First-principles data

According to DFT-r2SCAN, the Li-Lu-Pt compound LiLu$_{2}$Pt (Fm$\bar{3}$m) has a volume of 20.1 Å³ per atom.

At the DFT-r2SCAN level, rock-salt hafnium mononitride (remark: without LO-TO splitting) shows a highest zone-center phonon frequency of 499 cm⁻¹.

According to DFT-PBE, a free-standing 2D crystal of GeBiSbTe4 has a calculated smallest direct gap of 0.593 eV.

According to rev-vdW-DF2, trigonal GST-225 (uniaxially strained by +1% along [1$\bar{1}$00]) has a calculated band gap of 0.16 eV. Experiment gives unstrained Ge2Sb2Te5 (hexagonal, P-3m1) an optical gap of 0.5 eV.

According to Stillinger-Weber (force field), a nanosheet of WMoSe$_{4}$ (tungsten molybdenum selenide) (biaxial in-plane strain ε = +2%) has a lowest optical phonon at the zone centre (negative if imaginary) of 120.7 cm⁻¹.

At the PBE+SOC level, cubic diamond (carbon) shows a calculated smallest direct gap of 5.654 eV. When it is measured, the smallest direct gap is 7.4 eV (diamond, single crystal, 300 K, type IIa, optical).

At the DFT (LDA) level, As$_{2}$Ga$_{5}$P$_{3}$ (R3m) shows a volume of 20.5 Å³ per atom.

According to PET-OMat-S (machine-learned potential), the Au-Ni-Al compound AuNi$_{6}$Al (P4/mmm) has a volume of 11.9 Å³ per atom.

At the revPBE+D3(BJ) level, Sb$_{8}$Te$_{9}$ (R$\bar{3}$m) (uniaxially strained by -1% along [11$\bar{2}$0]) shows an energy relative to the unstrained cell of 0.394 meV/atom and a uniaxial stress, positive in tension of -0.455 GPa.

According to PBE+D3(BJ), B$_{3}$Ga$_{3}$N$_{5}$P (P3m1) has a lattice constant a of 2.777 Å, a lattice constant c of 17.37 Å, a density of 4.904 g/cm³ and a mean distance to the nearest neighbour of 1.737 Å.

At the HSE06@PBE level, thortveitite-type dicalcium diarsenate shows a calculated smallest direct gap of 5.418 eV.

At the DFT-PBEsol level, 2H-barium manganese trioxide (P6$_{3}$/mmc) (treated as non-magnetic) shows an energy relative to the ferromagnetic start of 471.3 meV per Mn atom.

At the DFT-PBEsol level, the Ni-Au compound Ni$_{3}$Au (R$\bar{3}$m) (sheared by +2.25% between the [1$\bar{1}$00] and [11$\bar{2}$0] axes) shows a density of states within about 0.2 eV of the Fermi level of 1.502 states/eV per atom, a mean Fermi velocity of 2.308 10⁵ m/s, a spin polarisation near the Fermi level of -75.44 %, a largest spin moment on one atom of 0.665 μB, an energy relative to the unstrained cell of 1.460 meV/atom and a shear stress of 1.682 GPa.

At the DFT-PBEsol level, Be$_{3}$ZnO$_{4}$ (beryllium zinc oxide) (Amm2) (sheared by +1.2% between the [001] and [010] axes) shows a mean distance to the nearest neighbour of 1.659 Å, a shortest distance from O to its first shell of neighbours of 1.587 Å and a longest distance from O to its first shell of neighbours of 1.947 Å.

At the MACE-MPA-0 (machine-learned potential) level, AlGaPSb (R3m) shows an elastic constant C44 of 27.20 GPa.

According to DFT-PBE, Ti$_{6}$InAlC$_{2}$ (titanium indium aluminum carbide) (P4/mmm) (sheared by +4.5% between the [001] and [100] axes) has a calculated band gap of 0.00 eV.

At the DFT (LDA) level, the Ag-Au-Sn compound AgAu$_{2}$Sn (Pmm2) shows a volume of 17.8 Å³ per atom.

At the MACE-MPA-0 (machine-learned potential) level, Ba3In2O6 (I4/mmm) (+1.2% uniaxial strain along [001]) shows a volume of 18.2 Å³ per atom. In the lab, unstrained Ba3In2O6 (I4/mmm) shows a volume of 17.29 Å³/atom (diffraction).

At the WC level, MoWN$_{2}$ (molybdenum tungsten nitride) (P4/mmm) shows a density of states within about 0.2 eV of the Fermi level of 0.766 states/eV per atom and a mean Fermi velocity of 5.198 10⁵ m/s.

According to DFT-PBEsol, ScGaO3 (Cm) has a static dielectric constant of 17.9.

According to PBEsol+D3(BJ)-ATM, CO$_{4}$Si (Cmmm) (under 15 GPa pressure) has a volume of 6.6 Å³ per atom.

According to HSE06@PBE, 3R-molybdenum(IV) sulfide (R3m) has a calculated smallest direct gap of 2.280 eV.

At the DFT-r2SCAN level, AgGe$_{2}$MnO$_{6}$ (P2) shows a largest spin moment on one atom of 3.750 μB.

According to PBE0@PBE, GaAlN$_{2}$ (gallium aluminum nitride) (Pmn2$_{1}$) ((100) plane strained biaxially by +3%, remaining dimensions unchanged) has a calculated band gap of 4.28 eV.